Simulation summary

formula	symmetry	case	method	remark	result	experimental value
PbZrO3	P2_1/m	-1.2% [010] uniaxial strain	r2SCAN meta-GGA	-	volume 13.9 Å³ per atom	unstrained PbZrO3 (Pbam): volume = 14.27 Å³/atom (100 K, diffraction)
HfZr2CrC4	P1	P1-ordered	MACE-MPA-0 (machine-learned potential)	-	transverse speed of sound in a polycrystal 4.270 km/s; elastic Debye temperature 613.0 K	-
FeCo2PdNi4	P-4m2	-	SevenNet-l3i5 (machine-learned potential)	-	elastic constant C44 121.5 GPa; Poisson's ratio (Hill average) 0.319; longitudinal speed of sound in a polycrystal 5.844 km/s; transverse speed of sound in a polycrystal 3.011 km/s; elastic Debye temperature 444.7 K	-
FeIr2Zn	R-3m	collinear uudd ordering	GGA-PBEsol	-	magnetic moment 0.00 μB per atom	-
AlGaSSe2	P43	-	SG4	-	volume 26.9 Å³ per atom	-
Mg4CuGa	I422	-	PET-OMAD-S (machine-learned potential)	-	elastic constant C44 28.38 GPa; Poisson's ratio (Hill average) 0.315; longitudinal speed of sound in a polycrystal 4.876 km/s; transverse speed of sound in a polycrystal 2.535 km/s; elastic Debye temperature 318.1 K	-
Zn2Sb2O7	C2/m	+1.2% [001] uniaxial strain	r²SCAN50	-	theoretical band gap 6.86 eV	-
C8H8Br4	P2_1/c	at 0.5 GPa	r²SCAN+D3(BJ)	-	longest distance from C to its first shell of neighbours 1.498 Å; change in volume -3.702 %	-
Pt4Ni3Sn	I4/mmm	magnetic moments reversed on every other (100) plane	GGA-PBEsol	-	volume 13.8 Å³ per atom	-
ordered PbS0.5Se0.25Te0.25	I-42m	with the lattice vectors of Hg4S2SeTe	DFT-LDA	-	density of states within about 0.2 eV of the Fermi level 0.276 states/eV per atom	-
ordered Sn0.5Ge0.5Se	Pmc2_1	-	TPSS	-	theoretical band gap 0.73 eV	-
Lu3Co2Zn	P4/mmm	-	PET-OMat-S (machine-learned potential)	-	volume 18.8 Å³ per atom	-
Sr5Ag	P4/mmm	(100)-plane biaxial strain: +2%, cell clamped out of plane	GGA-PBEsol	doubtful	energy relative to the unstrained cell 4.769 meV/atom	-
Ru2NiGe2	I4mm	-	WC	doubtful: the average over energy may be far from the value at the Fermi level itself, and can even change the other way	density of states within about 0.2 eV of the Fermi level 0.911 states/eV per atom	-
TiFePb2O6	Fm-3m	-	HSEsol	-	theoretical band gap 0.00 eV	-
FePd2Al3	P4/mmm	-	AM05	-	volume 13.1 Å³ per atom	-